compound	symmetry	system	functional	remark	result	experiment
VAg3S2Se2	#35	-	r2SCAN	-	calculated smallest direct gap 0.981 eV	-
CrB-type YGe	#63	(001)-plane biaxial strain: +0.8%	rSCAN	-	mean atomic volume 23 Å3/atom	-
Pd2CaAsP3	#44	-	PET-OMat-S (machine-learned potential)	-	lowest optical phonon frequency at Γ (imaginary shown as negative) -40.88 cm-1	-
MgTeO4	I-4	on the lattice of MgSeO4	HISS	-	calculated smallest direct gap 6.401 eV	-
Co2SbAsSe2	P21	-	PBEsol	without LO-TO splitting	ω_max(Γ) 303 cm-1	-
Al5CoTaTi	#123	same cell size and shape as TiTaNbAl5	WC	-	calculated bandgap 0.0 eV	-
Al2GaSc2N5	#160	-	PBEsol	doubtful	mean phonon thermal conductivity κph at a temperature of 300 K 9.857 W/mK; c-axis lattice thermal conductivity at 300 K 6.082 W/mK; orientation-averaged phonon thermal conductivity at 300 K for isotopically pure material 9.883 W/mK	-
Pd10ZnHg	C2/m	-	MACE-MPA-0 (machine-learned potential)	-	heat of formation -0.2 eV per atom	-
YLaAg	#63	-	r2SCAN	-	electron-phonon coupling strength λ 0.643; electronic mean free path ℓ at 300 K 2.537 nm	-
Nb2Ta2CN	#156	-	r2SCAN	-	mean atomic volume 14 Å3/atom	-
Zn3Cd4S6Se	#160	-	HSE06	-	calculated bandgap 1.7 eV	-
Ga3BN3P	#156	-	HSE06	-	mean atomic volume 12 Å3/atom	-
Pd3Pt	#65	-	PBEsol+DMFT	-	max. long-lived d moment (PM state) 0.094 Bohr magnetons; largest instantaneous d-shell magnetic moment 0.732 Bohr magnetons; effective mass enhancement 1.123	-
ZnHgTe2	#160	-	PBEsol	-	lowest optical phonon frequency at Γ (imaginary shown as negative) 27.41 cm-1; mean phonon thermal conductivity κph at a temperature of 300 K 2.372 W/mK; lattice thermal conductivity κ⊥ (normal to c) at 300 K 2.588 W/mK; orientation-averaged phonon thermal conductivity at 300 K for isotopically pure material 2.392 W/mK	-
AlRhIrTi	#119	-	PBEsol	-	mean density of states in a window of roughly ±0.2 eV centred on EF 0.274 states/eV per atom; mean Fermi speed 6.130 10⁵ m/s; G_VRH 115.4 GPa; Hill Young's modulus EH 297.2 GPa; stiffness matrix element C11 356.2 GPa; stiffness matrix element C12 177.6 GPa	-
CdMg2N2	#12	-	r2SCAN	without LO-TO splitting	ω_max(Γ) 633 cm-1	-
InCuMg2Se4	#121	same cell size and shape as Mg2CuGaSe4	evGW@r²SCAN	-	calculated smallest direct gap 1.983 eV	-
Hf2TiNbN4	P3m1	-	PBEsol	-	mean atomic volume 11 Å3/atom	-
Pt3Tl	Pm-3m	-	r²SCAN+SOC	-	heat of formation 0.0 eV per atom	-
VTlBa2O6	#225	-	PBE0	-	mean atomic volume 14 Å3/atom	-
RuIr	#221	-	MACE-MPA-0 (machine-learned potential)	-	heat of formation 0.6 eV per atom	-
MoP	#187	(11-20) biaxial strain, ε∥ = +3%, ε⊥ = 0	PBEsol+DMFT	-	max. long-lived d moment (PM state) 0.087 Bohr magnetons; largest instantaneous d-shell magnetic moment 1.736 Bohr magnetons; effective mass enhancement 1.101	-
Y3C2	R-3m	-	BEEF-vdW	-	heat of formation -0.4 eV per atom	-
InSc2N3	#71	+3% axial strain in the [100] direction	r2SCAN	-	total energy per atom referenced to zero strain 11.01 meV atom⁻¹; applied uniaxial stress (σ > 0 for tension) 9.907 GPa	-
AgCuSi	F-43m	-	SevenNet-l3i5 (machine-learned potential)	without LO-TO splitting	ω_max(Γ) 263 cm-1	-
Si2TeS3	#5	-	LDA	-	mean atomic volume 24 Å3/atom	-
CuSiAsO	#160	-	PBEsol	-	mean atomic volume 16 Å3/atom	-
OsO4	#121	at a pressure of 4 GPa	r²SCAN+rVV10+SOC	-	mean atomic volume 13 Å3/atom	OsO4 (C2) at ambient pressure: volume 16.43 Å³/atom (diffraction)
CuRhScSi	#216	-	optB88-vdW	-	mean density of states in a window of roughly ±0.2 eV centred on EF 0.550 states/eV per atom; mean Fermi speed 4.236 10⁵ m/s	-
rock-salt NaCl	#225	-	PBEsol	-	mean phonon thermal conductivity κph at a temperature of 300 K 5.196 W/mK; orientation-averaged phonon thermal conductivity at 300 K for isotopically pure material 5.294 W/mK	thermal conductivity 6.5 W/(m K) (halite, 298 K)
Ga2Ni4HfY	#187	-	SevenNet-l3i5 (machine-learned potential)	-	stiffness matrix element C44 40.36 GPa; VRH Poisson's ratio 0.364; polycrystalline longitudinal sound velocity 4.628 km/s; speed of sound (shear waves, polycrystal) 2.140 km/s; ΘD (elastic) 287.7 K	-
KCsF2	#166	-	PBEsol	-	mean atomic volume 22 Å3/atom	-